Calculated properties

MnFePt6 in P4/mmm; DFT-LDA; magnetic moment 1.08 μB per atom
TiFeCoCu in P4mm; r²SCAN (remark: doubtful); magnetic moment 0.75 μB per atom
BaMnSb2 in #139; PBE0; magnetic moment 0.00 μB per atom
tetrataenite (NiFe); GGA-PBEsol; magnetic moment 1.58 μB per atom [measured: Fe0.5Ni0.5 (alloy, Fm-3m): saturation moment per atom = 1.65 μB (magnetisation)]
TiNbS4, 2D slab; GGA-PBE; magnetic moment 0.17 μB per atom
CrPtAs in P-62m, on the lattice of CrNiAs; r²SCAN; magnetic moment 1.04 μB per atom
CoCuAl in #47; GGA-PBEsol; magnetic moment 0.43 μB per atom
BaVS3 in #194; r2SCAN+D3(BJ)-ATM; magnetic moment 0.18 μB per atom
RuCoNi2Al4 in R-3m, +0.8% biaxial strain in the (0001) plane; GGA-PBE; magnetic moment 0.16 μB per atom
FeGaO2Cl2, sheet; rSCAN; magnetic moment 0.00 μB per atom
HfVO4 in #115; LAK; magnetic moment 0.17 μB per atom
cubic perovskite KNiF3 in #221, +1.2% uniaxial strain along [110]; GGA-PBE; magnetic moment 0.00 μB per atom
BaFe2B2O7 in Cmcm; PBE+U; magnetic moment 0.00 μB per atom
LiCuMn4S8 in #216, on the lattice of LiCuTi4S8; r²SCAN; magnetic moment 1.00 μB per atom
Mn3S2Te in P3m1, on the lattice of Cd3S2Te; optB86b-vdW; magnetic moment 2.49 μB per atom
SrNi3In3 in #59; GGA-PBE; magnetic moment 0.00 μB per atom
Ag2Co2O3 in P21/c; PBE+U; magnetic moment 0.00 μB per atom
VWS2Se2 in P3m1, on the lattice of TaWS2Se2; GGA-PBE; magnetic moment 0.14 μB per atom
VZrS2Se2, sheet; GGA-PBE; magnetic moment 0.18 μB per atom
Ni2AlO4 in #227; LDA+U; magnetic moment 0.43 μB per atom
RhCo in #221; r²SCAN; magnetic moment 1.65 μB per atom
CuCr2Mn2O8 in Cmce; PBE+U; magnetic moment 0.85 μB per atom
L10 FePt in #123, +1.5% biaxial strain in the (001) plane; optB88-vdW; magnetic moment 1.69 μB per atom [measured: unstrained FePt (P4/mmm): net moment = 1.7 μB/atom]
KFeCl4 in #14, spins alternating (010) planes; PBE0; magnetic moment 0.00 μB per atom